Mo3VS8 in Pmm2 was studied in GFN1-xTB (tight binding) (remark: doubtful: it relaxed to a cell whose proportions differ from the given one's by over 8%), where its average volume per atom equals 17.2 Å³ per atom.
milotaite (PdSbSe) was studied in PET-MAD-S 1.6 (machine-learned potential), where its average volume per atom equals 21.8 Å³ per atom. When PdSbSe (P213) is measured, the volume is 21.02 Å³/atom (diffraction).
Within MACE-MPA-0 (machine-learned potential), Co3Se4 in C2/m is found to have an average volume per atom of 16.4 Å³ per atom. As measured, it has a volume of 16.29 Å³/atom (diffraction).
Within MACE-MPA-0 (machine-learned potential), antiperovskite Ca3PbO in Pm-3m is found to have an average volume per atom of 23.6 Å³ per atom. Measurements on it find a volume of 22.77 Å³/atom (diffraction).
Within PBEsol, VTiCN in R3m is found to have an average volume per atom of 9.1 Å³ per atom.
NaYBi in I4/mmm was studied in PBEsol, where its average volume per atom equals 31.6 Å³ per atom.
Within PBEsol, TiSnSi2O8 in P3m1 is found to have an average volume per atom of 21.4 Å³ per atom.
CaCd3 in Pm-3m was studied in revPBE, where its average volume per atom equals 26.2 Å³ per atom.
Within LDA, CeIr3 in R-3m is found to have an average volume per atom of 17.3 Å³ per atom. In the lab, it shows a volume of 17.65 Å³/atom (diffraction).
Within PBEsol, FeCoNi in C2/m is found to have an average volume per atom of 10.8 Å³ per atom.
ordered CuBr0.25Cl0.75 in P-43m was studied in PBE+SOC, where its average volume per atom equals 20.8 Å³ per atom.
Zr4GeC3 in P-43m was studied in PBE, where its average volume per atom equals 18.9 Å³ per atom.
Within MACE-MPA-0 (machine-learned potential), Zn2SiGeN4 in Pc is found to have an average volume per atom of 11.2 Å³ per atom.
Within MACE-MPA-0 (machine-learned potential), SiGeN2O in P21 is found to have an average volume per atom of 13.2 Å³ per atom.
ZrBe5 in R32 was studied in r²SCAN, where its average volume per atom equals 11.7 Å³ per atom.
In2TeSe in P4/mmm was studied in r²SCAN, where its average volume per atom equals 27.8 Å³ per atom.